K2PbUO6 [Fm-3m] was studied in HSE, where its calculated lowest direct bandgap equals 3.12 eV, its calculated SOC-corrected band gap equals 2.80 eV and its calculated minimum vertical band gap in the presence of SOC equals 2.80 eV.

Within HSE, Ca$_{2}$ZnGe$_{2}$O$_{7}$ [No. 113] is found to have a calculated lowest direct bandgap of 4.91 eV and a calculated SOC-corrected band gap of 4.91 eV.

C$_{12}$H$_{16}$FNO$_{4}$ [No. 2] was studied in r2SCAN+rVV10, where its calculated lowest direct bandgap equals 3.81 eV.

LaVO$_{4}$ [No. 88] was studied in HSE, where its calculated lowest direct bandgap equals 4.81 eV and its calculated SOC-corrected band gap equals 4.68 eV. Experiment gives LaVO4 (P21/c) an optical gap of 3.4 eV (roughly, from a Tauc plot that assumes an indirect gap, at room temperature, by diffuse reflectance, on a polycrystal).

CaWF$_{5}$ [No. 15] was studied in HSE, where its calculated lowest direct bandgap equals 3.31 eV.

Within HSE, TbZnPO [No. 166] (remark: 4f levels left out) is found to have a calculated lowest direct bandgap of 2.09 eV.

C$_{8}$H$_{18}$Cu$_{3}$N$_{12}$O$_{6}$S$_{2}$ [No. 2] was studied in HSE, where its calculated lowest direct bandgap equals 3.21 eV.

Bi$_{3}$ScO$_{7}$ [No. 20] was studied in HSE, where its calculated lowest direct bandgap equals 0.32 eV, its calculated SOC-corrected band gap equals 0.12 eV and its calculated minimum vertical band gap in the presence of SOC equals 0.32 eV.

Within HSE, Sr$_{4}$NiRe$_{2}$O$_{12}$ [No. 166] is found to have a calculated lowest direct bandgap of 3.17 eV and a calculated SOC-corrected band gap of 3.01 eV.

SrMoON$_{2}$ [No. 1] was studied in GW (G₀W₀@r2SCAN), where its calculated lowest direct bandgap equals 1.84 eV, its renormalisation factor Z at the valence-band maximum equals 0.73, its quasiparticle renormalization factor Z at the CBM equals 0.75, its calculated SOC-corrected band gap equals 1.83 eV and its calculated minimum vertical band gap in the presence of SOC equals 1.83 eV.

EuOsO4 [P-1] was studied in HSE, where its calculated lowest direct bandgap equals 1.41 eV.

Mg3MnTa2N6 [C2/m] was studied in HSE, where its calculated lowest direct bandgap equals 0.97 eV.

Within HSE, Ag$_{2}$S$_{2}$O$_{7}$ [No. 12] is found to have a calculated lowest direct bandgap of 4.65 eV and a calculated SOC-corrected band gap of 4.05 eV.

Within r2SCAN+rVV10, iridium tetraiodide [C2/m] is found to have a calculated lowest direct bandgap of 1.62 eV and a calculated SOC-corrected band gap of 1.35 eV.

Within HSE, RbScO$_{2}$ [No. 194] is found to have a calculated lowest direct bandgap of 5.57 eV and a calculated SOC-corrected band gap of 5.08 eV.

ordered In$_{0.5}$Al$_{0.5}$P [No. 122] was studied in HSE, where its calculated lowest direct bandgap equals 2.35 eV and its calculated SOC-corrected band gap equals 2.33 eV. Measurements on In0.5Al0.5P (alloy, F-43m) find a smallest direct gap of 2.69 eV (film, 5 K).

K$_{3}$MgV$_{2}$F$_{9}$ [No. 164] was studied in HSE, where its calculated lowest direct bandgap equals 4.04 eV.

Within HSE, Pm(SeO$_{3}$)Cl [No. 62] (remark: 4f levels left out) is found to have a calculated lowest direct bandgap of 6.10 eV.

LuBiO$_{4}$ [No. 15] was studied in HSE, where its calculated lowest direct bandgap equals 2.11 eV, its calculated SOC-corrected band gap equals 2.07 eV and its calculated minimum vertical band gap in the presence of SOC equals 2.14 eV.

VOF [No. 10] was studied in HSE, where its calculated lowest direct bandgap equals 2.21 eV.

Within HSE, Rb$_{2}$Y$_{2}$HfS$_{6}$ [No. 12] is found to have a calculated lowest direct bandgap of 3.35 eV, a calculated SOC-corrected band gap of 2.95 eV and a calculated minimum vertical band gap in the presence of SOC of 3.35 eV.

alpha-PbO2-type MnF$_{2}$ was studied in HSE, where its calculated lowest direct bandgap equals 5.03 eV. In the lab, MnF2 (rutile, P42/mnm) shows a band gap of 9.0 eV.

ordered ZnTe$_{0.25}$Se$_{0.75}$ [No. 160] was studied in HSE, where its calculated lowest direct bandgap equals 1.52 eV, its calculated SOC-corrected band gap equals 1.22 eV and its calculated minimum vertical band gap in the presence of SOC equals 1.22 eV.

Na₆RuF₁₂ [P1̄] was studied in r²SCAN, where its calculated lowest direct bandgap equals 1.02 eV.